DFT results

Q: What does PBEsol give for the scandium yttrium nitride Sc₅YN₆ (space group C2/m)?
A: The volume is 11.7 Å³ per atom.

Task: estimate the LDA result for Sr2InSbO6 (space group P4/mmm).
Answer: volume 13.2 Å³ per atom

Q: What does r2SCAN give for intermetallic AgCuAl (space group P3m1) (at 3 GPa)?
A: The volume is 14.4 Å³ per atom.

Q: What does GFN1-xTB (tight binding) give for the indium aluminum arsenide InAl₃As₄ (space group P4̄m2)?
A: The volume is 22.6 Å³ per atom.

Task: estimate the MACE-MPA-0 (machine-learned potential) result for the indium copper oxide InCu₇O₄ (space group C2/m).
Answer: volume 14.4 Å³ per atom

Task: estimate the PBEsol result for Rb₂Zn₃GeAs₄ (space group C222) (+2% equibiaxial strain in (001)).
Answer: volume 24.6 Å³ per atom

Task: estimate the PBEsol result for Hf2PtNiSi2 (space group P21/m).
Answer: volume 15.0 Å³ per atom

Task: estimate the GFN1-xTB (tight binding) result for GeBi₄Te₇ (space group P3̄m1) (-1.5% [0001] uniaxial strain).
Answer: volume 28.8 Å³ per atom

Q: What does PET-OMat-S (machine-learned potential) give for Na₂Zn₂CSe (space group P4mm)?
A: The volume is 18.3 Å³ per atom.

Q: What does RPBE give for rosiaite-type strontium metaantimonate (-3.6% equibiaxial strain in (0001))?
A: The volume is 15.2 Å³ per atom.
In experiments on unstrained SrSb2O6 (P-31m), the volume is 14.35 Å³/atom (294 K, diffraction).

Q: What does EAM (force field) give for intermetallic FePt₂Ni₂ (space group Imm2)?
A: The volume is 12.4 Å³ per atom.

Task: estimate the PBE+D3 result for gallium(III) antimonide-I.
Answer: volume 29.4 Å³ per atom

Q: What does SevenNet-0 (machine-learned potential) give for intermetallic PtNi (space group R3̄m)?
A: The volume is 13.5 Å³ per atom.

Q: What does PBEsol give for alpha-caesium lead bromide?
A: The volume is 40.4 Å³ per atom.
In experiments on it, the volume is 40.45 Å³/atom (diffraction).

Task: estimate the r2SCAN result for face-centered cubic columbium.
Answer: volume 18.7 Å³ per atom
Measurements on Nb (Im-3m) find a volume of 18.07 Å³/atom (diffraction).

Task: estimate the r2SCAN result for HfSnZr₂O₆Te₂ (space group Fmm2).
Answer: volume 19.4 Å³ per atom

Task: estimate the PBEsol result for AuCu3-type LaTl₃.
Answer: volume 27.5 Å³ per atom

Task: estimate the PBEsol result for intermetallic Ru₂Ni (space group Fm3̄m).
Answer: volume 14.1 Å³ per atom

Q: What does LDA give for HfMo2Cr (space group P2/m)?
A: The volume is 15.1 Å³ per atom.

Task: estimate the r²SCAN+D3(BJ) result for demicheleite-(Cl) (bismuth thiochloride).
Answer: volume 25.7 Å³ per atom
Experimentally, it has a volume of 25.33 Å³/atom (diffraction).

Q: What does SevenNet-0 (machine-learned potential) give for lanthanum gallium oxide (space group I4/mcm)?
A: The volume is 12.1 Å³ per atom.
As measured, LaGaO3 (Pnma) has a volume of 11.78 Å³/atom (diffraction).

Task: estimate the PBEsol result for the lithium barium chloride LiBaCl₃ (space group Pm3̄m).
Answer: volume 22.0 Å³ per atom

Q: What does rVV10 give for Hf₂CS₂ (space group I4/mmm)?
A: The volume is 20.7 Å³ per atom.

Task: estimate the LDA result for rock-salt MgS (space group Fm-3m).
Answer: volume 17.2 Å³ per atom
Measurements on it find a volume of 17.61 Å³/atom (diffraction).

Task: estimate the PET-MAD-S 1.6 (machine-learned potential) result for the zirconium tungsten molybdenum nitride ZrWMo₄N₆ (space group P3m1).
Answer: volume 10.4 Å³ per atom

Q: What does PET-OMat-S (machine-learned potential) give for TiTaAl6 (space group C2/m)?
A: The volume is 15.9 Å³ per atom.

Task: estimate the r2SCAN result for intermetallic WTaAl₁₀ (space group P312).
Answer: volume 15.5 Å³ per atom

Q: What does PET-MAD-S 1.6 (machine-learned potential) give for the tungsten molybdenum oxide WMoO₆ (space group P4/n) (+2.4% equibiaxial strain in (001))?
A: The volume is 14.1 Å³ per atom.

Task: estimate the PET-OMAD-S+D3(BJ) (machine-learned potential) result for indium gallium zinc oxide (space group R3m) (-0.75% equibiaxial strain in (0001)).
Answer: volume 11.4 Å³ per atom

Q: What does PBEsol give for InBNSb (space group R3m) (+1.5% [112̄0] uniaxial strain)?
A: The volume is 17.2 Å³ per atom.

Task: estimate the PBEsol result for BaB2ZrO6 (space group R-3).
Answer: volume 13.0 Å³ per atom
Experiment gives BaB2ZrO6 (R3c) a volume of 13.07 Å³/atom (diffraction).

Task: estimate the rVV10 result for TiCu (space group P63/mmc).
Answer: volume 16.5 Å³ per atom
Measurements on TiCu (P4/mmm) find a volume of 14.08 Å³/atom (diffraction).